Computed values

TaMo5 [Cmmm, no. 65]
functional: r2SCAN+SOC
N(E) within ~0.2 eV of EF: 0.469 states/eV per atom

hexagonal close-packed Ba, relaxed from hcp
functional: HSE06
remark: doubtful: it includes the strain energy of another functional's geometry
energy relative to the body-centred cubic (bcc) structure: 11.95 meV atom⁻¹

gamma-Ge3N4 [Fd-3m], at 2.5 GPa
functional: PBEsol
static relative permittivity: 15.4
lab value: Ge3N4 (amorphous): static permittivity 8 (film, vapor deposited, average over growth temperatures)

PdCuZn2 [Fm-3m]
functional: r2SCAN
N(E) within ~0.2 eV of EF: 0.291 states/eV per atom
average Fermi velocity: 11.83 10⁵ m/s
orientationally averaged unscreened plasma frequency: 9.164 eV
orientationally averaged ρλ figure of merit: 7.117 10⁻¹⁶ Ω m²

Ta2O5 [C2/m, no. 12], +1% isotropic strain within the (100) plane
functional: r2SCAN
remark: without LO-TO splitting
top zone-centre optical mode: 990 cm^-1

MgZnO2 [R-3m], +0.8% uniaxial strain along [0001]
functional: r2SCAN
cell length a: 2.991 Å
c-axis length: 29.59 Å
mass per unit volume: 5.289 g/cc
avg. NN distance rNN: 2.113 Å
minimum first-shell distance around Mg: 2.096 Å
longest Mg–X distance (X = first-shell neighbor): 2.112 Å

VCrNi8 [P4/m, no. 83], -2.4% isotropic strain within the (001) plane
functional: r2SCAN
calculated band gap: 0.00 eV

ScW [P4/nmm], on the lattice of TiW
functional: HSE06
N(E) within ~0.2 eV of EF: 0.591 states/eV per atom
average Fermi velocity: 4.257 10⁵ m/s

AlBN2 [P-4m2, no. 115]
functional: HSE06
calculated smallest valence-to-conduction band gap at the same k-point: 4.402 eV

SrCaO2 [R-3m]
functional: revTPSS
remark: doubtful: it includes the strain energy of another functional's geometry
formation energy: -2.87 eV/atom

NaLiSrBr4 [Cm], at 3 GPa
functional: r2SCAN
average volume per atom: 27.0 Å³/atom

TaIr2Cu [I4/mmm], -0.8% biaxial strain in the (001) plane
functional: HSE06
average volume per atom: 14.3 Å³/atom

Bi4SeTe5 [R-3m]
functional: r2SCAN+rVV10
calculated smallest valence-to-conduction band gap at the same k-point: 0.532 eV

Be2C3 [Pnnm, no. 58]
functional: LDA
static relative permittivity: 12.7

YNi6P4 [P-6m2, no. 187]
functional: PBEsol
bulk elastic modulus: 193 GPa

Ti4Ru4C3N [I4mm, no. 107]
functional: vdW-DF-cx
remark: doubtful: it includes the strain energy of another functional's geometry
formation energy: -0.79 eV/atom

LuRhH6 [R-3m, no. 166]
functional: PET-OMat-S (machine-learned potential)
bulk elastic modulus: 75 GPa

YAgAu2 [I4/mmm, no. 139]
functional: MACE-MPA-0 (machine-learned potential)
average volume per atom: 20.8 Å³/atom

Na2Ni3Se4 [Fmmm]
functional: PBEsol
bulk elastic modulus: 31 GPa

anatase (TiO2), ε_[100] = +1.5%, uniaxial
functional: PBEsol
average volume per atom: 11.4 Å³/atom
lab value: unstrained TiO2 (I41/amd): volume 11.35 Å³/atom (298 K, diffraction)

CrSe2 [P-3m1, no. 164]
functional: rVV10
lowest optical-branch frequency at the BZ center (negative for an imaginary mode): 135.9 cm^-1

MgHg6Te7 [R3m, no. 160]
functional: HISS
calculated smallest valence-to-conduction band gap at the same k-point: 0.494 eV
orientationally averaged effective hole mass (harmonic average): 0.104 m₀

ordered In0.5Al0.5P0.75As0.25 [R3m, no. 160], +3% isotropic strain within the (0001) plane
functional: PET-OMAD-S (machine-learned potential)
lowest optical-branch frequency at the BZ center (negative for an imaginary mode): 41.32 cm^-1

Hf2ZnN [C2/m, no. 12]
functional: r2SCAN+SOC
N(E) within ~0.4 eV of EF: 0.364 states/eV per atom

Hg3SSeTe [Imm2, no. 44]
functional: Stillinger-Weber (force field)
average volume per atom: 28.8 Å³/atom

AlB2-type MgB2 [P6/mmm], +1.5% shear strain between [1-100] and [11-20]
functional: CHGNet 0.3.0 (machine-learned potential)
lowest optical-branch frequency at the BZ center (negative for an imaginary mode): 214.7 cm^-1

ordered Hg0.2Zn0.8S0.2Te0.8 [R3m, no. 160]
functional: HSE06
average volume per atom: 28.3 Å³/atom

Zr3Si3N8 [R-3m, no. 166]
functional: r2SCAN
remark: without LO-TO splitting
top zone-centre optical mode: 896 cm^-1

ZrNi2Cd3 [P6/mmm, no. 191]
functional: HSE06
lowest optical-branch frequency at the BZ center (negative for an imaginary mode): -54.21 cm^-1

argutite (GeO2), uniaxial ε_[001] = +1.6%, ε⊥ = 0
functional: PBEsol+D3(BJ)
strain energy: 4.079 meV atom⁻¹
stress along the uniaxial loading direction (positive for tension): 8.536 GPa

RuPt2Al4 [R-3m, no. 166], ε_[0001] = -2%, uniaxial
functional: r2SCAN+SOC
N(E) within ~0.2 eV of EF: 0.269 states/eV per atom

Zr2AlN [R-3m]
functional: SevenNet-0 (machine-learned potential)
formation energy: -1.09 eV/atom